First-principles data

In<sub>5</sub>AlAs<sub>3</sub>Bi<sub>3</sub> (No. 156), -3% [11-20] uniaxial strain by DFT-r2SCAN => length of lattice vector a 4.506 Å, c lattice constant 22.22 Å, density 6.311 g cm⁻³, ⟨d<sub>NN</sub>⟩ 2.663 Å, shortest In nearest-neighbour distance 2.640 Å, maximum distance from In to its first-shell neighbors 2.917 Å
HgS (No. 59) by DFT-r2SCAN => mean atomic volume 28.5 Å^3/atom [expt.: HgS (F-43m): volume 25.05 Å³/atom (diffraction)]
ordered Al<sub>0.5</sub>In<sub>0.5</sub>P<sub>0.75</sub>As<sub>0.25</sub> (No. 156) by BEEF-vdW (remark: without LO-TO splitting) => maximum zone-center phonon frequency (no LO-TO splitting) 422 1/cm
ZrTiPbS<sub>2</sub> (No. 63) by SevenNet-l3i5 (machine-learned potential) => formation enthalpy -0.82 eV atom⁻¹
GaIn3As3Sb (Cm) by DFT-HSE06 => calculated band gap 0.39 eV
TaNO (No. 12) by DFT-r2SCAN => length of lattice vector a 13.06 Å, unit cell dimension b 3.857 Å, c lattice constant 6.721 Å, density 8.685 g cm⁻³, ⟨d<sub>NN</sub>⟩ 1.944 Å, conventional unit cell angle β 107.7 deg [expt.: a = 12.931, b = 3.874, c = 6.698 Å (powder X-ray diffraction, on the paper's own axes)]
Zr<sub>3</sub>FeZn<sub>2</sub> (No. 123) by DFT-PBEsol => lowest ω<sub>opt</sub>(Γ) (< 0 if imaginary) 68.10 1/cm
rock-salt LaO (Fm-3m), +3% biaxial strain in the (001) plane, other dimensions held by HISS+SOC => density of electronic states g(E) within roughly 0.2 eV on either side of the Fermi level 0.421 states/eV per atom, Fermi-surface average of v<sub>F</sub> 8.736 10⁵ m/s